Calculated properties

formula  space group  system  theory  theoretical electronic band gap [eV]  measured
CsRbBr2Cl4  R-3m  (1+1) SL  DD-RSH-CAM  5.45  -
Ni4Si  I4/m  -  PBEsol  0.00  -
CsKGa2Pb2  P4mm  -  r2SCAN  0.00  -
SnAt2  -  sheet  LDA  1.50  -
Ag2ScInS4  P2221  2 + 2 superlattice  PBEsol  1.21  -
BaSrNi2Zn2Ge4  C222  -  PBEsol  0.00  -
Cd4MgHgSe4Te2  Pmm2  1 + 1 superlattice  evGW0@PBEsol  0.85  -
PNBr2  Cmc21  -  HSE06+D3  4.77  -
Hf3Zr3FeSe2  P31m  (2+2) SL  PBEsol+DMFT  0.00  -
alpha-stannous sulfide  -  -  LDA  0.77  band gap 1.16 eV (orthorhombic (GeS-type, Pnma), single crystal, 20 K, x-polarised optical absorption)
Zr3CuAuIn  Pmma  (2+2) SL  BEEF-vdW  0.00  -
Pt2Ge2TeSe  P21  (2+2) SL  r2SCAN0  1.28  -
ZnInAsSe  R3m  -  HSE06  0.99  -
MgAt2  I-42d  -  PBEsol  2.29  -
LaNi  P63/mmc  -  PBEsol+DMFT  0.00  LaNi (Cmcm): band gap 0 eV (a metal, no gap)
Y3PTe2  P-3m1  -  MS-PBEl  0.00  -